In experiments on NiO (R-3m), the ordered moment is 1.8 μB (NaCl type, rhombohedrally distorted, for Ni). Within r2SCAN, nickel oxide (NiO) (R-3m) is found to have a highest spin moment of any atom of 1.543 μ_B. Within r²SCAN+D3(BJ), a sheet of monoclinic InSe (C2/m) (2 layers) is found to have an average nearest-neighbour interatomic distance of 2.660 Å, a geometric thickness (center to center of the outermost atoms) of 8.124 Å and an average interlayer spacing of 4.847 Å. Measurements on WS2 (R3m) find an ionisation energy of 5.74 eV (film, 1 layer). Within PBE+D3(BJ), a freestanding sheet of 3R-tungsten disulfide (R3m) (2L) (remark: doubtful) is found to have an E_vac − E_VBM of 5.19 eV. Within PBE+D3, Al_Si in beta-silicon nitride (substitution level 1/12) (remark: doubtful: the moment doesn't fit the electron count, so bands are partly filled on this k-mesh) is found to have a net magnetic moment of the simulation cell (spin only) of 0.777 μ_B and a highest spin moment of any atom of 0.170 μ_B. Within SevenNet-0 (machine-learned potential), Br_Cl in thallium chloride (TlCl) (Cmcm) (substitution level 1/12) is found to have a substitutional energy of 0.24 eV. Within PBEsol, the H4K2Pt (100) surface (I4/mmm) (11.3-Å-thick slab) is found to have a surface energy γ of 0.25 J/m². Within rev-vdW-DF2, a freestanding sheet of molybdenum trioxide-II (2L) is found to have a me* of 0.61 m_e. Within PBE, Cl_Se (6-fold site) in a sheet of Bi3Se4 (substitution level 1/16) (remark: doubtful) is found to have a D(E) averaged from about 0.4 eV below to about 0.4 eV above EF of 0.263 states/eV per atom. Experimentally, AlN (wurtzite, P63mc) has an electron affinity of 1.9 eV (298 K). Within PBEsol, the wurtzite aluminum nitride (11-20) surface (4.7-Å-thick slab) is found to have a conduction band minimum below the vacuum level of 3.41 eV. Within PBE, the IrSSb (110) surface (Pmn2_1) (12.1-Å-thick slab) is found to have a conduction band minimum below the vacuum level of 4.53 eV. Within LDA, the MoN2Ru (100) surface (Pnnm) (9.9-Å-thick slab) is found to have a work function φ of 5.16 eV. CO6SiTi (P2) was studied in HSE06 (remark: doubtful: it includes the strain energy of another functional's geometry), where its E_mix (ref. TiSi2O6 and TiC2O6, both C222) equals -5.243 meV/atom. Within PET-MAD-S 1.6 (machine-learned potential), the Ge2Si2TaTi (110) surface (F222) (4.2-Å-thick slab) is found to have a surface energy γ of 1.33 J/m². Within LDA, a freestanding sheet of Bi3SbTe6 (Cm) (2L) is found to have an E_vac − E_VBM of 4.95 eV. Within PBE, Nb_Zr in Ba2O6SnZr (Fm-3m) (substitution level 1/4) (remark: doubtful: the moment doesn't fit the electron count, so bands are partly filled on this k-mesh) is found to have a net magnetic moment of the simulation cell (spin only) of 0.783 μ_B and a highest spin moment of any atom of 0.554 μ_B. the half-Heusler AuSnY (110) surface (F-43m) (4.7-Å-thick slab) was studied in HSE06, where its conduction band minimum below the vacuum level equals 3.21 eV.